{"formula": "Li7Pb2", "sg": "P-3m1", "xc": "r²SCAN", "formation energy [eV/atom]": -0.38}
{"formula": "orthorhombic InTeCl", "sg": "Pnma", "xc": "HSE06+D3", "calculated least direct gap [eV]": 2.64, "density [g/cm³]": 4.89, "energy above competing phases [meV/atom]": 20}
{"formula": "1T-MoS2", "xc": "GGA-PBEsol", "volume [Å³/atom]": 17.4, "experiment": "MoS2 (R3m): volume 17.61 Å³/atom (diffraction)"}
{"formula": "tetragonal PdK2H4", "sg": "I4/mmm", "xc": "r2SCAN+rVV10", "density [g/cm³]": 2.49, "energy above competing phases [meV/atom]": -27, "cohesive energy [eV/atom]": 2.58}
{"formula": "tetragonal Pb3MgLi2", "sg": "P4/mmm", "xc": "GGA-PBEsol", "net magnetic moment [μB/atom]": 0.00}
{"formula": "orthorhombic BiBrCl2", "sg": "Immm", "xc": "HSE", "calculated least direct gap [eV]": 2.34}
{"formula": "rhombohedral Ba2PI", "sg": "R-3m", "xc": "HSE", "calculated least direct gap [eV]": 1.91}
{"formula": "orthorhombic AlCuSbCl", "sg": "Pmm2", "xc": "HSE", "formation energy [eV/atom]": -0.26}
{"formula": "monoclinic Bi3LiS5", "sg": "C2/m", "xc": "r2SCAN+rVV10", "static dielectric constant": 108.2}
{"formula": "nickeline (NiAs)", "xc": "r2SCAN, from the optical spectrum", "plasma energy of the free electrons [eV]": 6.65}
{"formula": "trigonal HgBaNa2Sb2", "sg": "P3m1", "xc": "r²SCAN", "volume [Å³/atom]": 30.1}
{"formula": "monoclinic TaMg2N3", "sg": "C2/m", "xc": "PET-MAD, harmonic (on a structure that the potential relaxed and DFT didn't)", "lowest optical phonon at Γ (negative if imaginary) by a learned potential [cm⁻¹]": 38, "highest phonon at Γ without the LO shift by a learned potential [cm⁻¹]": 753, "lowest phonon among the waves that double the cell (negative if imaginary) by a learned potential [cm⁻¹]": -27, "most imaginary phonon (negative, or 0 if there is none) by a learned potential [cm⁻¹]": -27, "top of the phonon spectrum by a learned potential [cm⁻¹]": 790}
{"formula": "ScWTcOs", "sg": "P4/nmm", "xc": "r²SCAN", "resistivity at 300 K of a square wire 8 nm wide in r2SCAN [μΩ cm]": 29.1}
{"formula": "monoclinic AuAgCl4", "sg": "C2/c", "xc": "HSE06+D3", "calculated band gap [eV]": 1.95}
{"formula": "trigonal Ti4Li2N5", "sg": "P-3m1", "xc": "linear response in r2SCAN", "electron-phonon coupling λ": 0.98}
{"formula": "triclinic KRb2Ge3Cl9", "sg": "P-1", "xc": "r2SCAN+rVV10", "net magnetic moment [μB/atom]": 0.00}